Relaxed structures from a DFT study of interstitial Au in PbZrO3 (Pbam)

They can include metastable forms and reference structures, such as a clean host or a free molecule. Learned potentials proposed many of the starting structures, and made any amorphous part.

A periodic cell (AuO48Pb16Zr16, charge -5), relaxed in HSE06:
81
Lattice="-5.9157 0 8.2202 5.9157 0 8.2202 0 11.8259 0" pbc="T T T"
O -0.203 9.034 1.966
Zr -1.453 1.44 2.077
Zr 1.478 4.484 2.134
Zr -1.428 7.444 2.066
O 0.024 2.914 2.243
O 0.081 5.97 2.207
O 0.072 0.017 2.302
Pb -1.778 4.488 3.99
O -1.805 1.488 4.069
Pb 1.383 1.7 4.051
O -1.657 7.769 4.077
O 1.506 10.071 4.12
O 1.762 4.028 4.203
Pb 1.714 7.399 4.276
Pb -1.186 10.338 4.263
O -2.987 5.916 5.328
O 0.041 2.765 5.746
O 3.092 5.751 5.914
O 0.108 5.999 5.858
O 0.04 11.784 5.894
Zr -1.507 1.428 6.138
Zr -1.508 7.356 6.145
O -0.279 9.032 6.107
O -2.755 11.535 6.117
Zr -4.381 10.365 6.168
Zr 1.546 10.388 6.168
O -3.112 2.727 6.286
Zr 1.343 4.414 6.257
O 2.694 8.613 6.341
O 3.084 11.649 6.292
O -3.191 8.61 6.473
O 2.92 2.89 6.598
O -1.412 1.127 8.229
O 4.798 1.224 8.231
Pb 1.626 1.66 8.234
Pb -4.393 1.824 8.233
Au -0.419 3.615 8.229
O -4.66 4.14 8.229
Pb 4.145 4.607 8.242
O 1.96 5.109 8.23
Pb -2.439 5.302 8.228
O 4.243 7.142 8.229
O -1.123 7.404 8.232
Pb -4.449 7.539 8.23
Pb 1.572 7.532 8.229
Pb -1.247 10.277 8.232
O 1.138 10.271 8.229
O -4.686 10.542 8.231
Pb 4.757 10.549 8.236
O 2.923 2.889 9.86
O -3.189 8.611 9.981
O 2.691 8.608 10.118
O -3.107 2.732 10.174
Zr 1.342 4.415 10.204
O 3.091 11.641 10.167
Zr -1.507 1.424 10.324
Zr -1.507 7.356 10.314
Zr -4.38 10.362 10.297
Zr 1.545 10.388 10.291
O -2.76 11.539 10.343
O -0.273 9.028 10.359
O 3.102 5.74 10.536
O 0.112 6 10.605
O 0.04 11.781 10.558
O 0.048 2.759 10.706
O -2.98 5.916 11.13
Pb 1.707 7.412 12.197
Pb -1.178 10.323 12.209
O 1.76 4.024 12.256
O 1.507 10.076 12.341
O -1.799 1.491 12.391
Pb 1.382 1.697 12.408
O -1.657 7.773 12.383
Pb -1.78 4.484 12.472
O 0.075 0.022 14.16
O 0.019 2.919 14.217
O 0.079 5.97 14.247
Zr 1.473 4.48 14.323
Zr -1.455 1.442 14.384
Zr -1.427 7.443 14.396
O -0.206 9.038 14.485

A periodic cell (AuO48Pb16Zr16, charge -5, net moment 2 μB), relaxed in HSE06:
81
Lattice="-5.9157 0 8.2202 5.9157 0 8.2202 0 11.8259 0" pbc="T T T"
O -0.171 9.003 2.024
Zr -1.482 1.431 2.087
Zr 1.403 4.425 2.091
Zr -1.418 7.438 2.075
O 0.052 5.944 2.185
O 0.078 0.013 2.318
O -0.021 2.888 2.314
O -1.814 1.447 4.075
Pb 1.342 1.712 4.066
Pb -1.806 4.498 4.061
O -1.695 7.714 4.11
O 1.634 10.055 4.114
O 1.745 4.081 4.184
Pb 1.791 7.421 4.212
Pb -1.283 10.399 4.272
O -2.927 5.855 5.573
O 0.002 2.81 5.735
O 3.085 5.755 5.88
O 0.13 6.041 5.911
O 0.065 11.816 5.871
O -0.254 9.084 6.02
O -2.745 11.531 6.114
Zr -1.515 1.43 6.155
Zr -1.444 7.392 6.181
Zr -4.39 10.369 6.162
Zr 1.538 10.378 6.153
O -3.153 2.702 6.279
Zr 1.356 4.438 6.255
O 2.704 8.6 6.312
O 3.112 11.613 6.313
O -3.165 8.621 6.485
O 2.9 2.871 6.582
O -1.445 1.206 8.23
O 4.807 1.203 8.231
Pb -4.391 1.749 8.233
Pb 1.607 1.669 8.233
Au -0.399 3.628 8.23
O -4.926 3.992 8.231
Pb 4.182 4.597 8.236
O 1.982 5.102 8.23
Pb -2.452 5.266 8.231
O 4.273 7.15 8.229
Pb 1.632 7.53 8.228
Pb -4.42 7.583 8.228
O -0.977 7.762 8.231
Pb -1.221 10.151 8.228
O 1.171 10.227 8.23
O -4.7 10.515 8.23
Pb 4.717 10.575 8.236
O 2.902 2.871 9.879
O -3.163 8.622 9.971
O 2.703 8.599 10.147
O 3.117 11.608 10.145
O -3.147 2.708 10.18
Zr 1.355 4.44 10.206
Zr -1.516 1.425 10.308
Zr -1.445 7.39 10.277
Zr -4.389 10.367 10.302
Zr 1.536 10.379 10.306
O -2.749 11.535 10.346
O -0.251 9.08 10.444
O 3.087 5.753 10.576
O 0.13 6.041 10.553
O 0.065 11.814 10.585
O 0.008 2.808 10.721
O -2.928 5.855 10.888
Pb -1.274 10.381 12.198
O 1.745 4.08 12.278
Pb 1.789 7.43 12.252
O -1.697 7.718 12.349
O 1.633 10.058 12.347
O -1.812 1.454 12.386
Pb 1.342 1.713 12.396
Pb -1.806 4.49 12.396
O 0.08 0.017 14.142
O -0.026 2.893 14.146
O 0.054 5.946 14.275
Zr -1.483 1.432 14.374
Zr 1.403 4.425 14.369
Zr -1.418 7.435 14.386
O -0.176 9.007 14.427

A periodic cell (AuO48Pb16Zr16, charge +5), relaxed in DD-RSH-CAM with forces of up to 0.16 eV/Å left:
81
Lattice="-5.9157 0 8.2202 5.9157 0 8.2202 0 11.8259 0" pbc="T T T"
O 0.18 2.915 1.902
O -0.24 9.111 1.858
Zr -1.402 7.396 2.008
Zr 1.437 4.628 2.082
O 0.024 5.988 2.145
O 0.151 0.155 2.231
Pb -1.803 4.463 3.967
O -1.472 1.722 4.15
O 1.688 4.219 4.114
O -1.623 7.688 4.088
O 1.26 10.053 4.073
Pb -1.1 10.123 4.197
Pb 1.858 7.501 4.257
Pb 1.197 1.591 4.737
O -0.042 0.009 5.928
O 3.041 5.876 5.877
O 2.841 0.072 6.034
O -2.731 5.623 5.994
Zr 4.305 1.447 6.052
O 0.125 6.054 6.062
Zr -1.431 7.333 6.131
Zr -1.573 1.393 6.197
Zr 1.405 4.557 6.164
O 2.716 8.687 6.221
O -0.252 9.047 6.234
Zr 1.531 10.331 6.158
O -3.12 0.047 6.325
O 0.122 2.863 6.276
O 3.072 3.024 6.28
O -3.149 8.673 6.324
O -3.151 2.72 6.743
Pb -4.744 1.291 7.339
O 4.954 1.276 8.126
Pb -1.914 4.446 8.104
O -1.087 1.266 8.214
Pb 4.117 4.263 8.178
O 1.772 4.631 8.21
O -4.164 4.851 8.224
O -1.752 7.164 8.208
O 4.148 7.264 8.197
Pb -4.112 7.402 8.202
Pb 1.804 7.51 8.191
Pb -1.143 10.193 8.213
O 1.22 10.417 8.194
Pb 4.756 10.356 8.177
O -4.776 10.692 8.18
Pb 1.199 1.61 8.277
O -2.935 2.91 9.991
O 3.197 3.082 10.039
Au -4.352 1.514 10.114
O -3.123 8.742 10.088
O 3.02 0.002 10.234
O -2.992 0.05 10.231
Zr -1.38 1.44 10.233
O 0.236 2.825 10.152
O 2.708 8.666 10.17
O -0.222 9.043 10.179
Zr -4.411 10.23 10.233
Zr 1.593 10.395 10.231
Zr 4.366 1.465 10.33
Zr 1.445 4.519 10.256
Zr -1.395 7.33 10.257
O 0.138 6.019 10.391
O 0.075 0.025 10.461
O -2.818 5.808 10.524
O 3.033 5.888 10.552
Pb 1.806 7.489 12.055
Pb 1.15 1.614 12.156
Pb -1.092 10.109 12.185
O -1.312 1.719 12.278
O 1.747 4.138 12.324
O -1.608 7.708 12.32
O 1.319 10.065 12.296
Pb -1.861 4.472 12.42
O 0.095 0.108 14.132
O 0.057 5.96 14.263
Zr 1.515 10.197 14.326
Zr 1.4 4.52 14.353
Zr -1.377 7.369 14.388
O 0.145 2.861 14.452
O -0.218 9.07 14.519

A periodic cell (AuO48Pb16Zr16, charge +4, net moment 1 μB), relaxed in DD-RSH-CAM with forces of up to 0.12 eV/Å left:
81
Lattice="-5.9157 0 8.2202 5.9157 0 8.2202 0 11.8259 0" pbc="T T T"
O 0.11 0.12 1.943
O 0.146 2.901 1.925
Zr 1.436 4.615 2.042
Zr -1.41 7.36 2.016
O -0.263 9.085 2.037
O -0.035 5.921 2.115
Pb -1.798 4.326 3.932
O -1.322 1.664 4.122
O 1.635 4.265 4.104
O -1.644 7.682 4.095
Pb -1.144 10.049 4.137
O 1.245 10.157 4.087
Pb 1.861 7.464 4.244
Pb 1.31 1.653 4.737
O 3.018 5.893 5.894
O 2.915 0.017 6.023
O 3.084 3.019 6.05
O 0.087 0.085 6.104
Zr -1.5 1.373 6.13
Zr 4.353 1.387 6.135
O -2.807 5.759 6.089
O 0.092 6.027 6.118
Zr -1.423 7.346 6.133
Zr -4.385 10.266 6.115
Zr 1.526 10.352 6.137
O 0.178 2.877 6.229
Zr 1.421 4.586 6.173
O -3.153 8.706 6.242
O 2.71 8.682 6.159
O -0.238 9.053 6.178
O -3.063 0.059 6.291
O -2.937 2.902 6.382
Pb -4.478 1.524 7.342
Pb -1.905 4.299 8.022
Pb 4.82 10.201 8.137
O -1.216 1.581 8.207
O 4.395 1.687 8.188
Pb 4.201 4.01 8.198
O 1.755 4.327 8.208
O -4.196 4.546 8.2
O -1.673 7.443 8.21
O 4.221 7.54 8.204
Pb -4.055 7.599 8.173
Pb 1.79 7.706 8.214
O -4.68 10.102 8.205
O 1.303 10.147 8.201
Pb 1.155 1.722 8.252
Pb -1.11 10.091 8.268
Au -4.387 1.498 10.117
O -3.023 0.04 10.203
Zr -1.385 1.4 10.244
O 0.258 2.802 10.243
O -2.956 2.888 10.169
Zr 1.455 4.545 10.234
O -3.123 8.726 10.183
O 2.699 8.684 10.249
O -0.214 9.001 10.237
O 0.003 11.788 10.21
O 2.96 0.006 10.308
Zr 4.329 1.427 10.283
O 3.208 3.138 10.284
O 0.119 5.997 10.342
Zr -1.404 7.291 10.262
Zr -4.407 10.211 10.267
Zr 1.558 10.416 10.269
O -2.874 5.842 10.433
O 2.989 5.924 10.539
Pb 1.813 7.494 12.076
Pb 1.182 1.802 12.157
Pb -1.147 10.036 12.223
O -1.216 1.616 12.299
O 1.673 4.178 12.319
O -1.642 7.678 12.314
O 1.262 10.179 12.312
Pb -1.901 4.336 12.447
Zr 1.412 4.607 14.344
O 0.017 5.975 14.287
O 0.177 2.874 14.419
Zr -1.406 7.365 14.385
O -0.263 9.094 14.379
O 0.08 0.086 14.57

A periodic cell (AuO48Pb16Zr16, charge +3), relaxed in DD-RSH-CAM:
81
Lattice="-5.9157 0 8.2202 5.9157 0 8.2202 0 11.8259 0" pbc="T T T"
O 0.091 0.112 2.032
O 0.12 2.917 2.023
Zr 1.441 4.606 2.047
Zr -1.407 7.341 2.029
O -0.26 9.081 2.045
O -0.016 5.931 2.086
Pb -1.765 4.177 3.986
O -1.423 1.701 4.114
O 1.653 4.333 4.122
O -1.645 7.679 4.097
Pb -1.138 10.064 4.134
O 1.249 10.153 4.104
Pb 1.875 7.455 4.237
Pb 1.407 1.613 4.857
O 3.023 5.889 5.941
O 2.915 0.01 6.085
O 0.079 0.088 6.133
Zr -1.524 1.376 6.121
O 3.089 3.017 6.082
Zr -1.431 7.345 6.127
Zr -4.38 10.305 6.107
O -3.019 0.021 6.208
Zr 4.405 1.364 6.156
Zr 1.409 4.588 6.184
O -2.853 5.829 6.18
O 0.078 6.031 6.152
O -3.158 8.717 6.241
O 2.714 8.687 6.17
O -0.251 9.065 6.175
Zr 1.518 10.339 6.153
O 0.162 2.905 6.252
O -2.85 2.99 6.292
Pb -4.496 1.536 7.45
Pb -1.892 4.253 8
Pb -4.047 7.591 8.129
Pb 4.822 10.17 8.12
O -1.271 1.625 8.219
O 4.469 1.688 8.197
Pb 4.179 4.031 8.22
O 1.749 4.328 8.221
O -4.219 4.443 8.205
O -1.652 7.532 8.217
O 4.233 7.554 8.213
Pb 1.807 7.68 8.237
O -4.67 10.134 8.206
O 1.284 10.113 8.21
Pb 1.109 1.729 8.306
Pb -1.144 10.057 8.258
Zr 1.457 4.556 10.25
O -3.124 8.735 10.212
O 0.003 11.814 10.195
O -3.033 0.037 10.271
O 2.953 -0.001 10.273
Zr -1.412 1.401 10.266
Zr 4.326 1.412 10.276
Au -4.406 1.506 10.263
O 0.225 2.824 10.255
O -2.963 2.9 10.26
O 3.204 3.14 10.254
O 0.115 6.011 10.349
Zr -1.412 7.294 10.268
O 2.697 8.699 10.255
O -0.225 9.013 10.262
Zr -4.413 10.212 10.274
Zr 1.54 10.416 10.27
O -2.892 5.869 10.39
O 2.973 5.948 10.48
Pb 1.818 7.495 12.077
Pb 1.157 1.808 12.225
O -1.252 1.603 12.309
O 1.703 4.201 12.317
O -1.647 7.659 12.325
Pb -1.147 10.036 12.254
O 1.255 10.171 12.307
Pb -1.902 4.302 12.479
O 0.171 2.875 14.327
O 0.029 5.967 14.311
Zr 1.418 4.577 14.353
Zr -1.4 7.345 14.395
O -0.254 9.063 14.385
O 0.05 0.037 14.491

A periodic cell (AuO48Pb16Zr16, charge +2, net moment 1 μB), relaxed in DD-RSH-CAM:
81
Lattice="-5.9157 0 8.2202 5.9157 0 8.2202 0 11.8259 0" pbc="T T T"
O -0.217 8.992 1.782
O 0.255 2.803 1.964
Zr 1.437 4.53 2.031
Zr 1.418 10.298 2.016
Zr -1.415 7.36 2.058
O 0.012 5.929 2.155
O -0.034 11.789 2.351
O -1.307 1.795 4.107
Pb 0.931 1.873 4.106
O 1.64 4.104 4.106
Pb -1.889 4.426 4.091
Pb 1.823 7.473 4.117
O -1.635 7.691 4.107
O 1.167 9.893 4.106
Pb -1.139 10.396 4.111
O 2.973 5.902 5.835
O -2.942 5.901 5.851
O -0.032 11.791 5.862
O 0.025 5.939 6.057
O -2.944 11.814 6.051
O 2.967 11.819 6.138
Zr -1.556 1.424 6.178
Zr 1.44 4.527 6.181
Zr -1.412 7.357 6.155
Zr 1.418 10.3 6.197
Zr -4.353 10.4 6.178
O 0.252 2.806 6.25
O 3.196 3.087 6.348
O -3.172 8.728 6.342
O 2.713 8.718 6.327
O -2.754 3.072 6.368
O -0.223 8.997 6.425
Pb 1.208 1.618 8.126
Pb 4.719 10.205 8.133
O -1.163 1.288 8.197
O 4.752 1.29 8.237
Pb -1.81 4.294 8.189
Pb 4.108 4.292 8.242
O -4.135 4.639 8.223
O 1.781 4.641 8.209
O -1.772 7.198 8.222
O 4.143 7.199 8.209
Pb -4.103 7.528 8.191
Pb 1.814 7.525 8.242
O -4.74 10.517 8.195
O 1.175 10.516 8.236
Pb -4.707 1.623 8.3
Pb -1.198 10.207 8.303
O 0.223 2.835 9.996
O -2.713 3.092 10.087
O 3.17 3.08 10.073
O -3.194 8.726 10.099
O 2.751 8.733 10.085
Zr -1.407 1.524 10.233
O -0.249 9.023 10.189
Zr 4.362 1.421 10.254
Zr 1.422 4.465 10.277
Zr -1.431 7.293 10.25
Zr 1.565 10.397 10.254
O -2.948 11.82 10.294
O -0.001 5.896 10.371
O 2.967 11.818 10.381
O 0.056 0.04 10.568
O -2.947 5.905 10.597
O 2.97 5.904 10.582
Pb 1.148 1.419 12.321
O -1.157 1.925 12.326
O 1.647 4.129 12.325
Pb -1.819 4.363 12.318
Pb 1.898 7.42 12.336
O -1.623 7.715 12.327
Pb -0.919 9.93 12.325
O 1.317 10.025 12.326
Au -2.947 11.823 12.326
O 0.058 0.042 14.085
O 0.009 5.904 14.281
Zr -1.407 1.526 14.418
Zr 1.426 4.463 14.373
Zr -1.427 7.291 14.403
O -0.252 9.025 14.463
O 0.217 2.841 14.661

A periodic cell (AuO48Pb16Zr16, charge +1), relaxed in DD-RSH-CAM:
81
Lattice="-5.9157 0 8.2202 5.9157 0 8.2202 0 11.8259 0" pbc="T T T"
O -0.214 8.998 1.781
O 0.202 2.853 1.913
Zr 1.418 4.54 2.029
Zr 1.435 10.319 2.032
O 0.01 5.951 2.143
Zr -1.419 7.373 2.053
O -0.033 11.806 2.339
O -1.412 1.768 4.107
Pb 0.906 1.896 4.102
O 1.642 4.206 4.105
Pb -1.896 4.428 4.089
Pb 1.85 7.476 4.12
O -1.643 7.716 4.107
O 1.127 9.871 4.106
Pb -1.147 10.397 4.113
O -2.935 5.896 5.826
O 2.978 5.898 5.907
O -0.031 11.806 5.873
O 0.024 5.961 6.069
O -2.942 11.81 6.104
Zr -1.568 1.433 6.18
Zr 1.421 4.536 6.181
Zr -1.416 7.369 6.16
Zr 1.435 10.321 6.181
Zr -4.341 10.389 6.181
O 2.966 11.82 6.159
O 0.199 2.853 6.3
O 3.179 3.076 6.323
O 2.728 8.726 6.296
O -2.771 3.072 6.394
O -3.162 8.719 6.356
O -0.221 9.004 6.423
Pb 1.184 1.62 8.131
Pb 4.743 10.202 8.14
O -1.173 1.29 8.212
O 4.74 1.293 8.222
Pb -1.813 4.29 8.218
Pb 4.106 4.288 8.211
O -4.137 4.647 8.217
O 1.778 4.644 8.215
O -1.769 7.201 8.216
O 4.144 7.197 8.215
Pb -4.1 7.529 8.224
Pb 1.817 7.526 8.211
O -4.728 10.512 8.211
O 1.187 10.511 8.22
Pb -4.731 1.625 8.294
Pb -1.176 10.203 8.296
O 0.217 2.832 9.995
O -2.73 3.083 10.113
O 3.154 3.082 10.051
O -3.179 8.735 10.129
O 2.761 8.725 10.069
O -0.197 8.977 10.138
Zr -1.424 1.505 10.247
Zr 4.348 1.429 10.252
Zr 1.427 4.452 10.272
Zr -1.41 7.285 10.251
Zr 1.574 10.386 10.252
O -2.949 11.822 10.274
O 2.967 11.815 10.328
O 0.008 5.881 10.359
O -2.944 5.904 10.524
O 0.056 0.025 10.559
O 2.975 5.899 10.607
Au -2.95 0.001 12.326
Pb 1.153 1.414 12.321
O -1.119 1.946 12.326
O 1.658 4.103 12.325
Pb -1.847 4.367 12.317
Pb 1.907 7.431 12.337
O -1.619 7.614 12.327
Pb -0.905 9.916 12.328
O 1.417 10.044 12.326
O 0.058 0.027 14.094
O 0.018 5.887 14.293
Zr -1.424 1.506 14.403
Zr 1.432 4.45 14.377
Zr -1.406 7.281 14.403
O -0.2 8.978 14.514
O 0.211 2.838 14.662

A periodic cell (AuO48Pb16Zr16, net moment 1 μB), relaxed in DD-RSH-CAM:
81
Lattice="-5.9157 0 8.2202 5.9157 0 8.2202 0 11.8259 0" pbc="T T T"
O 0.212 2.856 1.937
O -0.203 8.995 1.863
Zr 1.419 4.545 2.033
Zr -1.413 7.388 2.05
O 0 5.942 2.151
O -0.005 11.819 2.311
O -1.439 1.723 4.107
Pb 0.922 1.892 4.102
O 1.678 4.195 4.105
Pb -1.896 4.447 4.087
Pb 1.841 7.541 4.119
O -1.658 7.717 4.107
O 1.208 9.92 4.106
Pb -1.076 10.326 4.115
O -2.94 5.894 5.801
O 2.98 5.893 5.935
O -0.001 11.82 5.903
O 0.014 5.951 6.062
Zr -1.565 1.425 6.168
Zr 4.452 1.454 6.206
Zr 1.422 4.54 6.178
Zr -1.409 7.383 6.164
Zr -4.351 10.39 6.168
Zr 1.486 10.378 6.213
O -2.937 11.799 6.161
O 0.208 2.857 6.279
O 3.172 3.062 6.34
O 2.73 8.725 6.314
O -0.211 9.001 6.341
O -2.77 3.067 6.398
O -3.17 8.715 6.357
O 2.991 11.783 6.517
Pb 1.205 1.614 8.12
Pb 4.709 10.226 8.129
O -1.135 1.33 8.193
O 4.779 1.331 8.241
Pb -1.815 4.268 8.226
Pb 4.103 4.267 8.203
O -4.147 4.639 8.216
O 1.768 4.635 8.217
O -1.76 7.21 8.214
O 4.154 7.205 8.217
Pb -4.099 7.553 8.233
Pb 1.818 7.551 8.204
O -4.772 10.446 8.188
O 1.143 10.444 8.242
Pb -4.711 1.615 8.308
Pb -1.208 10.227 8.307
O -2.93 11.789 9.914
O 0.207 2.833 10.04
O 3.156 3.077 10.047
O -2.736 3.07 10.097
O -3.176 8.736 10.111
O 2.755 8.723 10.065
Zr -1.465 1.452 10.224
O -0.219 8.981 10.176
Zr -4.431 10.376 10.22
Zr 4.351 1.421 10.264
Zr 1.417 4.441 10.267
Zr -1.415 7.287 10.254
Zr 1.565 10.386 10.265
O 2.971 11.805 10.271
O 0.009 5.886 10.371
O 0.04 0.018 10.537
O -2.945 5.902 10.496
O 2.971 5.896 10.631
Au -2.935 0.071 12.326
Pb 1.113 1.479 12.319
O -1.13 1.949 12.326
O 1.662 4.093 12.325
Pb -1.833 4.322 12.315
Pb 1.9 7.402 12.342
O -1.666 7.627 12.327
Pb -0.945 9.951 12.329
O 1.413 10.073 12.326
O 0.044 0.02 14.114
O 0.022 5.893 14.279
Zr 1.422 4.438 14.383
Zr -1.411 7.282 14.399
O -0.223 8.982 14.475
O 0.201 2.839 14.619

A periodic cell (AuO48Pb16Zr16, charge -1), relaxed in DD-RSH-CAM with forces of up to 0.11 eV/Å left:
81
Lattice="-5.9157 0 8.2202 5.9157 0 8.2202 0 11.8259 0" pbc="T T T"
O 0.042 0.073 1.975
O 0.184 2.897 1.98
Zr 1.407 4.583 2.036
Zr -1.431 7.391 2.019
O -0.039 5.934 2.119
O -0.167 8.963 2.12
O -1.458 1.589 4.108
Pb 0.946 1.982 4.104
O 1.651 4.249 4.107
Pb -1.88 4.47 4.101
O -1.687 7.693 4.108
Pb 1.82 7.697 4.137
Pb -1.101 10.028 4.109
O 1.258 10.101 4.107
O -2.954 5.893 5.794
O 2.953 5.911 6.022
O -0.028 5.94 6.092
O -0.167 8.961 6.089
O 0.043 0.073 6.243
Zr -1.582 1.414 6.167
O 0.183 2.898 6.239
O 3.184 3.072 6.186
Zr 1.408 4.578 6.18
Zr -1.431 7.388 6.199
O -3.19 8.703 6.222
O 2.758 8.755 6.221
Zr -4.349 10.4 6.165
O -2.762 3.093 6.267
Zr 1.467 10.446 6.251
O -2.969 11.819 6.264
O 3.026 11.719 6.726
Pb 4.609 10.348 7.884
Pb 1.123 1.667 8.127
O -1.283 1.69 8.229
O 4.63 1.689 8.21
Pb -1.779 4.09 8.238
Pb 4.139 4.088 8.197
O -4.176 4.434 8.226
O 1.738 4.429 8.21
O -1.739 7.366 8.213
O 4.169 7.372 8.223
Pb 1.772 7.731 8.188
O -4.628 10.063 8.192
O 1.298 10.056 8.244
Pb -4.792 1.664 8.31
Pb -4.139 7.735 8.259
Pb -1.321 10.342 8.561
O -2.893 11.723 9.703
O -0.065 11.739 10.109
O 0.261 2.797 10.155
O 3.158 3.096 10.174
Zr 1.436 4.479 10.235
Zr -1.437 7.263 10.247
O 2.725 8.703 10.216
O -3.141 8.771 10.196
Zr -4.447 10.442 10.188
O 2.943 11.821 10.173
Zr -1.496 1.442 10.319
Zr 4.333 1.412 10.27
O -2.729 3.075 10.251
O -0.002 5.872 10.329
O -0.228 8.962 10.27
Zr 1.565 10.399 10.275
O -2.969 5.918 10.409
O 2.959 5.894 10.642
Au -2.928 0.133 12.326
Pb 1.285 1.831 12.326
O -0.93 1.986 12.329
O 1.633 4.109 12.327
Pb -1.845 4.295 12.326
Pb 1.893 7.438 12.329
O -1.684 7.569 12.33
Pb -1.005 9.866 12.331
O 1.341 10.243 12.33
Zr -1.495 1.441 14.336
O 0.001 5.873 14.329
Zr 1.437 4.476 14.42
Zr -1.433 7.26 14.413
O -0.232 8.963 14.386
O 0.256 2.801 14.507
O -0.062 11.741 14.547

A periodic cell (AuO48Pb16Zr16, charge -2, net moment 1 μB), relaxed in DD-RSH-CAM with forces of up to 0.24 eV/Å left:
81
Lattice="-5.9157 0 8.2202 5.9157 0 8.2202 0 11.8259 0" pbc="T T T"
O -0.01 11.815 1.71
Zr 1.411 4.48 2.025
Zr -1.431 7.343 2.024
O 0.194 2.835 2.114
O -0.21 8.984 2.121
O -0.008 5.913 2.222
O -1.183 1.383 4.11
Pb 1.23 1.779 4.113
O 1.704 4.156 4.109
Pb -1.829 4.587 4.129
Pb 1.832 7.273 4.095
O -1.724 7.665 4.109
Pb -1.236 10.043 4.105
O 1.196 10.431 4.109
O -2.919 5.862 5.876
O 2.897 5.958 5.893
O -0.022 5.904 5.993
Zr 4.394 1.474 6.119
O 0.194 2.836 6.105
O -0.21 8.984 6.096
Zr 1.521 10.405 6.149
O -3.014 0.016 6.225
Zr -1.517 1.411 6.153
O -2.789 3.066 6.196
Zr 1.41 4.486 6.193
Zr -1.432 7.349 6.195
O 2.76 8.747 6.218
O 2.994 11.813 6.232
O 3.187 3.16 6.315
O -3.206 8.664 6.32
O -0.011 11.815 6.509
Pb -4.813 1.499 8.145
O -1.362 1.776 8.211
O 4.558 1.776 8.227
Pb -1.81 4.099 8.196
Pb 4.103 4.103 8.244
O -4.218 4.486 8.222
O 1.695 4.489 8.216
O -1.705 7.34 8.218
O 4.209 7.338 8.221
Pb -4.125 7.724 8.25
Pb 1.796 7.719 8.188
O -4.594 10.039 8.221
O 1.317 10.037 8.219
Pb 4.808 10.346 8.18
Pb 1.107 1.499 8.288
Pb -1.105 10.348 8.261
O -0.007 0.005 9.647
O -2.727 3.161 10.126
O 2.708 8.664 10.118
O 2.905 0.013 10.212
O 3.122 3.062 10.231
Zr 1.404 4.521 10.242
Zr -1.421 7.303 10.243
O -3.161 8.742 10.227
O -2.914 11.807 10.212
Zr 4.399 1.415 10.286
Zr -1.517 1.474 10.322
O 0.204 2.832 10.258
O -0.005 5.918 10.265
O -0.24 9.01 10.33
Zr -4.396 10.41 10.29
Zr 1.502 10.354 10.335
O -3.015 5.957 10.549
O 2.999 5.863 10.559
Au 0.022 0.044 12.332
O -1.945 1.907 12.33
Pb 1.829 1.972 12.324
Pb -1.843 4.248 12.331
O 1.582 4.269 12.33
O -1.627 7.525 12.329
Pb 1.824 7.571 12.327
Pb -1.749 9.861 12.324
O 1.959 9.902 12.33
O -0.234 9.005 14.333
Zr 1.501 10.352 14.324
O 0.204 2.83 14.404
Zr 1.396 4.52 14.418
O -0.013 5.912 14.395
Zr -1.425 7.306 14.414
O -0.01 0 15.011

A periodic cell (AuO48Pb16Zr16, charge -3), relaxed in DD-RSH-CAM:
81
Lattice="-5.9157 0 8.2202 5.9157 0 8.2202 0 11.8259 0" pbc="T T T"
O -0.007 11.82 1.711
Zr 1.413 4.481 2.023
Zr -1.436 7.339 2.022
O 0.192 2.845 2.054
O -0.224 8.986 2.078
O -0.002 5.92 2.22
O -0.992 1.362 4.112
Pb 1.29 1.755 4.13
O 1.688 4.132 4.109
Pb -1.865 4.562 4.142
Pb 1.862 7.295 4.085
O -1.711 7.687 4.107
Pb -1.276 10.058 4.102
O 1.074 10.433 4.11
O -2.933 5.872 5.817
O 2.908 5.948 5.83
O -0.03 5.901 5.99
Zr -1.529 1.423 6.117
O -0.216 8.982 6.138
Zr 1.524 10.391 6.132
O -3.011 0.018 6.165
O 0.204 2.838 6.155
Zr 1.411 4.496 6.196
Zr -1.439 7.352 6.197
O 2.989 11.811 6.18
O -2.781 3.095 6.252
O 3.175 3.145 6.319
O -3.199 8.675 6.33
O 2.752 8.73 6.26
O -0.008 11.819 6.51
Pb -4.831 1.488 8.208
Pb 1.092 1.494 8.23
O -1.386 1.732 8.187
Pb -1.792 4.08 8.204
Pb 4.122 4.082 8.238
O -4.197 4.555 8.228
O 1.712 4.557 8.209
O -1.726 7.277 8.214
O 4.184 7.283 8.225
Pb -4.151 7.742 8.23
Pb 1.779 7.737 8.203
O -4.576 10.081 8.233
O 1.331 10.075 8.21
Pb -1.096 10.359 8.227
Pb 4.819 10.354 8.218
O 4.53 1.728 8.25
O -0.009 0.013 9.65
O 0.163 2.871 10.147
O -2.741 3.142 10.117
O 2.703 8.67 10.114
O 3.125 3.088 10.166
Zr 1.4 4.497 10.24
Zr -1.415 7.316 10.239
O -3.183 8.71 10.178
O -0.234 8.996 10.239
O 2.909 0.011 10.275
Zr 4.386 1.432 10.327
Zr -1.494 1.478 10.315
O 0.003 5.923 10.296
Zr -4.391 10.395 10.309
Zr 1.473 10.359 10.348
O -2.909 11.796 10.258
O -2.998 5.944 10.614
O 2.989 5.872 10.616
Au 0.026 0.048 12.34
O -1.899 1.897 12.33
Pb 1.915 1.874 12.323
O 1.567 4.191 12.33
Pb -1.849 4.276 12.339
Pb 1.826 7.541 12.318
O -1.595 7.587 12.329
O 1.957 9.887 12.33
Pb -1.805 9.955 12.304
Zr -1.5 1.475 14.349
Zr 1.473 10.353 14.312
Zr 1.387 4.499 14.423
O -0.013 5.914 14.363
Zr -1.419 7.326 14.412
O -0.207 8.978 14.439
O 0.161 2.871 14.518
O -0.013 0.006 15.007
